Computed values

According to GLLB-SC, ferroelectric LiTaO3 [R3c] (+1% biaxial strain in the (0001) plane) (remark: doubtful) has a harmonic average of the effective mass of holes over crystal directions of 2.624 m0.
According to PBEsol, Co6ZrSiGe5 [P6mm] (at 5 GPa) has a calculated E_gap of 0.0 eV.
At the HSE06@PBE level, AlAsO4 [P3121] shows a calculated minimum vertical band gap of 5.745 eV.
At the LDA (VWN) level, trigonal HfVS2Se2 [No. 164] shows a magnetic moment per atom of 0.2 μ_B/atom.
According to PBE, tetragonal AlScLa2O6 [No. 123] has an effective mass of electrons of 0.65 m0.
At the PBEsol level, trigonal Sn2CuAu [No. 164] (ε_biax = -1.5% in the (10-10) plane) shows a mean atomic volume of 20 Å^3/atom.
At the PBEsol level, orthorhombic InYN2 [No. 65] shows a formation energy of -0.9 eV per atom.
According to r2SCAN, a two-dimensional crystal of TiZrHf2S8 has a VBM depth below vacuum of 6.5 eV.
According to r2SCAN+D3(BJ)+SOC, trigonal ordered GeS0.5Se1.5 [No. 156] has a density of electronic states g(E) within roughly 0.2 eV on either side of the Fermi level of 0.135 states/eV per atom.
According to SCAN, orthorhombic TaVSi2 [No. 47] has a density of electronic states g(E) within roughly 0.2 eV on either side of the Fermi level of 0.551 states/eV per atom and a Fermi velocity averaged over the Fermi surface of 5.611 10⁵ m/s.
According to LDA, hexagonal VBiS4 [No. 187] (+2.4% [11-20] uniaxial strain, lateral dimensions fixed) has a magnetic moment per atom of 0.1 μ_B/atom.
At the vdW-DF-cx level, tetragonal Sr2AlTaO6 (strontium aluminum tantalate) [No. 123] (+0.5% [100] uniaxial strain) shows a calculated E_gap of 1.1 eV.
At the WC level, hexagonal pentatitanium trisilicide shows a density of electronic states g(E) within roughly 0.4 eV on either side of the Fermi level of 0.721 states/eV per atom.
At the PET-OMAD-S (machine-learned potential) level, hexagonal VTaN2 [No. 174] (+0.75% [1-100] uniaxial strain) shows a mean atomic volume of 10 Å^3/atom.
According to LDA, tetragonal HgPbSe2 [No. 115] has a mean atomic volume of 32 Å^3/atom.
According to r2SCAN, hexagonal Pd2ThH2 [No. 191] has a formation energy of -0.6 eV per atom.
According to PBE, tetragonal RhBaSrO4 [No. 107] (remark: doubtful: it includes the strain energy of another functional's geometry) has a formation energy of -1.9 eV per atom.
At the SevenNet-0 (machine-learned potential) level, monoclinic GaInSc2O6 [No. 8] shows an isotropic shear modulus μ (Hill approximation) of 44.18 GPa, a VRH-averaged elastic modulus E of 118.8 GPa, a ν (Hill average) of 0.345, a polycrystalline longitudinal sound velocity of 6.310 km/s, a transverse elastic wave velocity in the polycrystal of 3.068 km/s and a Debye temperature (elastic) of 435.3 K.
At the rev-vdW-DF2 level, monoclinic PtVS4 [No. 10] shows a formation energy of -0.6 eV per atom.
At the LDA level, β-trisilicon tetranitride (2.5 GPa) shows a mean atomic volume of 10 Å^3/atom. Measurements on Si3N4 (P63/m) at ambient pressure find a volume of 10.42 Å³/atom (diffraction).
According to mBJ, monoclinic SnGe2STe2 [No. 8] (remark: doubtful) has a harmonic average of the effective mass of holes over crystal directions of 0.165 m0.
At the r2SCAN level, tetragonal Ge (germanium) [No. 96] (remark: doubtful: it includes the strain energy of another functional's geometry) shows a relative energy ΔE vs. the lonsdaleite-type polymorph of 149.5 meV/atom.
At the SevenNet-0 (machine-learned potential) level, HfTe [P-6m2] shows a lowest ω_opt(Γ) (< 0 if imaginary) of 136.3 cm-1.
According to PBE, rhombohedral Al2TiLaO6 [No. 155] has a magnetic moment per atom of 0.1 μ_B/atom.